Calculations on Al3B2As5 (Imm2, orthorhombic) (ε_biax = +3% in the (100) plane, all other strains zero) with LMBJ yield a calculated bandgap of 1.31 eV.
Measurements on RhSn2 (I4/mcm) find a volume of 19.37 Å³/atom (diffraction). With WC, we obtain for RhSn2 (Fm-3m) a volume per atom of 21.2 Å³ per atom.
Calculations on Pb2Ca2IBr7 (Cm) with PET-OMat-S+D3(BJ) (machine-learned potential) yield a G_H of 7.37 GPa, a Young's modulus E in the Hill approximation of 18.80 GPa and a polycrystalline Poisson's ratio ν (Hill average) of 0.276.
With DFT-PBEsol, we obtain for TlSeO3F (P21/m, monoclinic) a formation energy of -1.02 eV atom⁻¹.
Calculations on Al3AsSb2 (P3m1, trigonal) (2 GPa) with r2SCAN0 yield a calculated bandgap of 2.01 eV.
Calculations on Mg2CdPd3Zn2 (Immm) with SevenNet-0 (machine-learned potential) (remark: without LO-TO splitting) yield a highest Γ-point phonon frequency of 228 1/cm.
Calculations on NiGaSn (F-43m) with SCAN (remark: doubtful: it includes the strain energy of another functional's geometry) yield a formation energy of -0.29 eV atom⁻¹.
Experiment gives unstrained AgAlTe2 (I-42d) a volume of 29.31 Å³/atom (diffraction). Calculations on AgAlTe2 (I-42d) (+1.6% biaxial strain in the (110) plane) with DFT-PBEsol yield a volume per atom of 30.4 Å³ per atom.
Calculations on FeGa2Al6 (P-62m, hexagonal) with hybrid DFT (HSE06) yield a bulk modulus B_0 of 81 GPa.
Calculations on HgTlF6 (P-1, triclinic) with HSE06+D3(BJ) yield a DOS within ~0.2 eV of E_F of 0.529 states/eV per atom.
With optB88-vdW, we obtain for TiTa3Nb2C6 (P3m1, trigonal) a DOS within ~0.4 eV of E_F of 0.331 states/eV per atom.
Calculations on WMn2Pt (P4/mmm, tetragonal) with DFT (r2SCAN) yield a total magnetic moment per atom of 0.98 Bohr magnetons per atom.
Measurements on unstrained MnN (θ, tetragonally distorted rocksalt, I4/mmm) find an ordered moment of 3.3 μB (for Mn, 298 K, neutron powder diffraction). With DFT-PBEsol, we obtain for θ-MnN (I4/mmm) (+1.5% uniaxial strain along [110]) a DOS within ~0.4 eV of E_F of 0.525 states/eV per atom, a maximum zone-centre phonon frequency ω_max of the modelled cell of 521.8 1/cm, a largest local spin magnetic moment μ_spin of 2.784 Bohr magnetons, a strain energy per atom of 2.114 meV per atom and a σ_uniaxial (tensile > 0) of 5.022 GPa.
In the lab, RbCu2VS4 (Ama2) shows a volume of 22.71 Å³/atom (293 K, diffraction). With optPBE-vdW, we obtain for RbCu2VS4 (Ama2) a volume per atom of 23.3 Å³ per atom.
Calculations on MgPb2SnS4 (C2/m, monoclinic) with DFT (LDA) (remark: doubtful: the gap is so narrow that the bands may be inverted) yield an effective mass of electrons of 0.24 m₀.
Calculations on BaNiAs2 (Cmcm, orthorhombic) with DFT (r2SCAN) yield a DOS within ~0.2 eV of E_F of 0.386 states/eV per atom.
With r2SCAN+D3(BJ), we obtain for ordered Sn0.5Si0.5O2 (P63, hexagonal) (remark: doubtful: the cell and its end members may not have kept one structure) a mixing enthalpy with respect to P6322 SiO2 and P6322 SnO2 of 5.716 meV per atom.
With r2SCAN+rVV10, we obtain for Mg3IrNi2In3 (P-62m, hexagonal) a formation energy of -0.18 eV atom⁻¹.
Calculations on Au2Ga2Se3Te (C2, monoclinic) with PET-OMat-S (machine-learned potential) yield a volume per atom of 26.8 Å³ per atom.
Experimentally, CdS0.8Te0.2 (alloy, wurtzite, P63mc) has an optical gap of 2.0 eV (film, direct allowed transition, optical transmission). With GW (G0W0 from r2SCAN), we obtain for Cd5S4Te (P3m1) a calculated lowest direct band-gap energy E_dir of 0.639 eV.
Calculations on BrF5 (Cmc21, orthorhombic) (1.5 GPa) with rev-vdW-DF2 yield a calculated lowest direct band-gap energy E_dir of 3.749 eV.
Calculations on Na2V2Br5Cl (Amm2) with HISS (remark: not the ground state) yield a total magnetic moment per atom of 0.60 Bohr magnetons per atom.
With DFT (r2SCAN), we obtain for NaMg2AlS4 (I-42m, tetragonal) (ε_biax = +2.4% in the (100) plane, all other strains zero) a strain energy per atom of 8.782 meV per atom and an average in-plane stress (tensile positive) of 2.465 GPa.
Calculations on Cs3LaIn2S6 (Cm, monoclinic) with PET-OMat-S (machine-learned potential) yield a G_H of 16.95 GPa, a Young's modulus E in the Hill approximation of 44.12 GPa, a polycrystalline Poisson's ratio ν (Hill average) of 0.301, a longitudinal wave speed c_L in a polycrystal of 3.642 km/s, a polycrystalline transverse sound velocity of 1.942 km/s and a Debye temperature from elastic wave velocities of 208.9 K.
Calculations on MgZnSe2 (P-4m2) with RPA@r2SCAN yield a formation energy of -1.19 eV atom⁻¹.
Calculations on V5Fe (Cmmm) with RPA@r2SCAN yield a formation energy of -0.11 eV atom⁻¹.
With rVV10, we obtain for Cd4SnSSe4 (R3m, rhombohedral) a calculated bandgap of 0.00 eV.
Calculations on TlBiTe2 (R3m, rhombohedral) with WC yield a calculated lowest direct band-gap energy E_dir of 0.510 eV.
Calculations on Pb3Sn2SeTe4 (I4mm, tetragonal) (6 GPa) with DFT (r2SCAN) yield a volume per atom of 29.5 Å³ per atom.
Calculations on ZnGeN2 (R-3m, rhombohedral) with PET-OMat-S (machine-learned potential) yield a formation energy of 0.18 eV atom⁻¹.
Calculations on TiTa3N4 (P-6m2) with DFT (r2SCAN) yield a formation energy of -1.24 eV atom⁻¹.
With SOGGA, we obtain for CaTa2O6 (P4/mmm) (remark: without LO-TO splitting) a highest Γ-point phonon frequency of 919 1/cm.